Simulation summary

KNiAsF6 (space group No. 143); r²SCAN+U; volume: 16 Å³/atom
La2MgNi16 (space group No. 160); r²SCAN; volume: 13 Å³/atom
Sr2Rh3IrGa4 (space group No. 115); r²SCAN; volume: 19 Å³/atom
Ag6PtCl12 (space group R-3); r²SCAN+rVV10; volume: 23 Å³/atom
TlAm2Cl6 (space group P-31m); r²SCAN+rVV10; volume: 33 Å³/atom
TlHBr (space group Immm); r²SCAN+rVV10; volume: 27 Å³/atom
Cs(O2)4 (space group No. 12); r²SCAN; volume: 17 Å³/atom
Cs2CaCe2S6 (space group No. 12); r²SCAN+rVV10; volume: 32 Å³/atom
TaNi4Ga3 (space group No. 166); r²SCAN; volume: 13 Å³/atom
BaSrPd2Al4 (space group No. 38); r²SCAN; volume: 24 Å³/atom
Ca2YGaO (space group No. 123); r²SCAN; volume: 21 Å³/atom
La4GaSe3 (space group No. 221); r²SCAN+rVV10; volume: 29 Å³/atom
Sr3Au4As2 (space group C2/m); r²SCAN+rVV10; volume: 24 Å³/atom
ErAuO3 (space group No. 11); r²SCAN; volume: 12 Å³/atom
Ca4AgInN2 (space group No. 38); r²SCAN; volume: 21 Å³/atom
Ti2SbTe2 (space group No. 166); r²SCAN+rVV10; volume: 25 Å³/atom
B-Ho2O3; r²SCAN; volume: 13 Å³/atom [experiment: Ho2O3 (Ia-3): volume 14.80 Å³/atom (diffraction)]
Rb5InPb8 (space group R-3m); r²SCAN; volume: 40 Å³/atom
K2AlF6 (space group No. 164); r²SCAN; volume: 14 Å³/atom
Ni2PtSb6 (space group No. 162); r²SCAN; volume: 22 Å³/atom
CrAl3 (space group Pm-3m); r²SCAN; volume: 15 Å³/atom
Rb2CuAuH6 (space group No. 139); r²SCAN; volume: 15 Å³/atom
Eu2TiF8 (space group No. 12); r²SCAN; volume: 15 Å³/atom
Sc12InAl3 (space group P4/mmm); r²SCAN; volume: 22 Å³/atom
WCo2Rh (space group Ama2); r²SCAN; volume: 13 Å³/atom
Y6GeAs5 (space group No. 12); r²SCAN; volume: 25 Å³/atom
MnCr2Se4 (space group Fd-3m); r²SCAN; volume: 22 Å³/atom
KAgLaCl5 (space group C2/c); r²SCAN+rVV10; volume: 31 Å³/atom
C8H12N2NiO4S2 (space group No. 4); r²SCAN+rVV10; volume: 10 Å³/atom
BiGaAl2O6 (space group No. 15); r²SCAN; volume: 13 Å³/atom
Hf5Zn4In (space group P4/mmm); r²SCAN; volume: 18 Å³/atom
KLi2SnF8 (space group No. 2); r²SCAN; volume: 14 Å³/atom